KAs$_{4}$O$_{6}$Br (space group P6/mmm, #191), on the lattice of KAs4O6Cl
functional: HSE06@PBE
theoretical E$_{g}$^dir: 4.292 eV

ZrS2, sheet, +1.2% uniaxial strain in its plane, at right angles to a shortest lattice vector
functional: DFT (PBEsol)
lowest zone-center optical phonon frequency (negative if imaginary): 154.4 cm-1

In2TeS (space group R-3m)
functional: SevenNet-0 (machine-learned potential)
C44: 10.87 GPa
VRH Poisson's ratio: 0.450
speed of sound (longitudinal, polycrystalline): 3.104 km s⁻¹
speed of sound (shear waves, polycrystal): 0.939 km s⁻¹
elastic Debye temperature θ$_{D}$: 105.9 K

Mg$_{2}$PCl (space group R3m, #160)
functional: DFT (r2SCAN)
electron effective mass: 0.26 m_0

hexagonal MnTe, +2.4% biaxial strain in the (0001) plane, other dimensions held
functional: DFT (PBE)
magnetization M: 0.0 μB/atom

LuAgPF (space group R3m, #160), at 8 GPa
functional: PBE+D3(BJ)
volume change: -7.019 %

NbMo$_{2}$WSe$_{8}$ (space group Pmm2, #25), -1.5% biaxial strain in the (010) plane
functional: r²SCAN+D3(BJ)
lattice parameter a: 3.292 angstrom
length of lattice vector b: 12.98 angstrom
unit-cell edge length c: 5.705 angstrom
crystal density: 7.498 g/cm3
average nearest-neighbour interatomic distance: 2.526 angstrom
smallest first-neighbour distance of molybdenum: 2.522 angstrom

HfNbCN (space group P4/mmm, #123)
functional: PET-OMat-S (machine-learned potential)
remark: without LO-TO splitting
ω$_{max}$(Γ): 575 cm-1

Pb2Zn2S3Se (space group P3m1)
functional: DFT (PBEsol)
E$_{form}$: -0.5 eV per atom

Zn$_{5}$S$_{4}$Se (space group Imm2, #44)
functional: DFT (PBEsol)
V/N: 20 A^3/atom

Ga$_{2}$CS (space group P3m1, #156)
functional: DFT-LDA
bulk modulus: 100 GPa

SrHfO$_{3}$ (space group Cmcm, #63)
functional: DFT (PBEsol)
relative total energy (P4/mbm phase taken as zero): -8.75 meV per atom

Mn2AlB2 MAB phase (space group Cmmm), no spin
functional: DFT-LDA
electronic DOS in a window of about ±0.4 eV centered on the Fermi energy: 0.649 states/eV per atom

GaAl$_{2}$N$_{3}$ (space group P3m1, #156)
functional: DFT (PBE)
lattice parameter a: 3.158 angstrom
unit-cell edge length c: 15.29 angstrom
crystal density: 4.167 g/cm3
average nearest-neighbour interatomic distance: 1.918 angstrom
smallest first-neighbour distance of nitrogen: 1.910 angstrom
longest N bond length in the first coordination shell: 1.989 angstrom

CrFe$_{2}$Co$_{2}$Ni$_{7}$ (space group P$\bar{4}$m2, #115)
functional: MACE-MPA-0 (machine-learned potential)
V/N: 11 A^3/atom

MnHgS$_{2}$ (space group P$\bar{4}$m2, #115)
functional: RPBE
remark: not the ground state
theoretical bandgap energy: 0.0 eV

Tl2Ti7Cr2O19 (space group C2/m)
functional: PBE+U
magnetization M: 0.2 μB/atom

InSb$_{3}$Se$_{2}$Te$_{4}$ (space group Cm, #8)
functional: DFT-LDA
remark: doubtful: it includes the strain energy of another functional's geometry
E$_{form}$: -0.2 eV per atom

TiMo$_{2}$NiGe$_{8}$ (space group Pm, #6)
functional: DFT (PBE)
electronic DOS in a window of about ±0.4 eV centered on the Fermi energy: 0.367 states/eV per atom

Cu2ZnTiSe4 (space group I-42m)
functional: PET-MAD-S 1.6 (machine-learned potential)
C44: 23.95 GPa
VRH Poisson's ratio: 0.377
speed of sound (longitudinal, polycrystalline): 4.177 km s⁻¹
speed of sound (shear waves, polycrystal): 1.859 km s⁻¹
elastic Debye temperature θ$_{D}$: 223.1 K

CdHgZn2S4 (space group P3m1)
functional: GW (G0W0@PBE)
theoretical E$_{g}$^dir: 1.430 eV

Si$_{5}$GeSb$_{8}$ (space group Pm, #6), +2% uniaxial strain along [100]
functional: DFT (PBEsol)
longest Sb bond length in the first coordination shell: 2.728 angstrom
mean lateral strain ε$_{lat}$: -0.542 %

InBr (space group Cmcm, #63), -1% uniaxial strain along [100]
functional: DFT-LDA
theoretical E$_{g}$^dir: 0.944 eV
lab value: unstrained InBr (Cmcm): smallest direct gap 2.33 eV (2 K, polarised reflection)

Ti$_{2}$MoFe (space group P2/m, #10)
functional: EAM (force field)
remark: doubtful: it relaxed to a cell whose proportions differ from the given one's by over 8%
lowest zone-center optical phonon frequency (negative if imaginary): 71.42 cm-1